compound	symmetry	case	theory	remark	result	experimental value
KTl3O2F4	P2_1/m	-	DFT-PBE	-	V/N 18 Å3/atom	-
Ba2Bi(101) slab	I4/mmm	-	DFT-PBE	-	surface energy γ 0.4 J/m^2	-
Rb2CdCl4	I4/mmm	-	DD-r²SCANH with spin-orbit coupling	-	calculated bandgap 6.7 eV	-
TbNi2Si2	I4/mmm	-	DFT (r2SCAN)	-	D_calc 7.45 g/cm³; N(EF) 0.60 per eV per atom	-
Sr3H2(BH4)2F2	P-1	-	r²SCANh	-	calculated bandgap 4.3 eV	-
wurtzite AlP	-	-	DFT (r2SCAN)	-	bulk modulus 90 GPa	AlP (F-43m): bulk modulus 95 GPa
halite (NaCl)	-	-	DFT (r2SCAN)	-	STH binding energy 0.90 eV; single-particle level of the hole polaron measured from the VBM 2.90 eV	-
germanium containing 10^20.45 gallium atoms per cm³, grown in a 10^−4 bar hydrogen atmosphere at 700 °C and then heat-treated at 600 °C	-	-	HSE (25% exact exchange in Si, 33% in Ge) defect energies in mass action	an upper limit	compensating charge density (log10 of the value in cm⁻³) 12	-
La6ThO10(O2)	C2/m	-	hybrid DFT (HSE06)	-	calculated Eg (direct) 5.38 eV	-
BaMg2(SO4)3	R-3c	-	DD-r²SCANH with spin-orbit coupling	-	smallest vertical gap relative to the band gap Eg, both from DD-r2SCANH 0.00 eV	-
RhSn2	Cmce	(111) surface	RPBE	-	E_ads of CO (RPBE) -0.99 eV	-
ordered AgGaTe1.2S0.8	I-42d	-	r²SCAN+rVV10	-	magnetization M 0.0 μB per atom	-
Si: the Si(001) surface with 4 Cl and 2 Si added, structure 827743	-	-	our DFT code (PBEsol)	-	energy relative to the initial configuration -0.11 eV	-
orthorhombic Rb2MoO4	Pnma	-	DFT (r2SCAN)	-	V/N 20 Å3/atom	Rb2MoO4 (C2/m): volume 20.24 Å³/atom (diffraction)
1.4-µm-thick Al3GaAs4 doped at 2×10¹⁶ cm⁻³	-	-	VASP (PBE)	-	V_(BR) 39.6 V; log₁₀ tunnelling current density at breakdown -14.2 A/cm²; E-field for a hole avalanche coefficient βp of 10⁴ cm⁻¹ 0.408 MV/cm	-
Ca2NdMg4Ge4(10-1) slab	C2/m	-	DFT (r2SCAN)	-	electron work function 2.3 eV	-
Tl3SeBr	Cmcm	-	hybrid DFT (HSE06)	-	calculated bandgap 0.5 eV	-
+1 charge state of ClV in 3C-SiC strained by (0, 0, +1)% with an isotopic composition of 0.8% carbon-13 and 0.5% silicon-29	-	-	VASP (PBE) and PyCCE	-	nuclear spin memories per defect 0.136; T2* (Ramsey) 6.48 µs	-
GaSe, doped with 10^17.85 cm⁻³ Zn, grown at 850 °C with anion share 0.8	-	-	HSE06 defect and phase energies in mass-action equilibrium	-	μ − μ_sat -0.0307 eV	-
rhombohedral perovskite CsGeI3	-	-	DD-r²SCANH with spin-orbit coupling	-	smallest vertical gap relative to the band gap Eg, both from DD-r2SCANH 0.00 eV	-
BeZr6I12	R-3	-	r²SCAN+rVV10	-	magnetization M 0.0 μB per atom	-
LaNiSi	Cmce	-	r²SCAN+rVV10	-	magnetization M 0.0 μB per atom	-
Ca(NH2)2	C2/m	-	hybrid DFT (HSE06)	-	calculated bandgap 4.1 eV	-
Ge in Si(001) under Cl at Δμ = −0.45 eV	-	-	DFT (r2SCAN)	-	excess surface free energy per unit area 0.859 J/m^2; critical Δμ for surface clearing -0.996 eV; distance in chemical potential to a phase boundary 0.55 eV; segregation energy ΔE_seg -0.0340 eV	-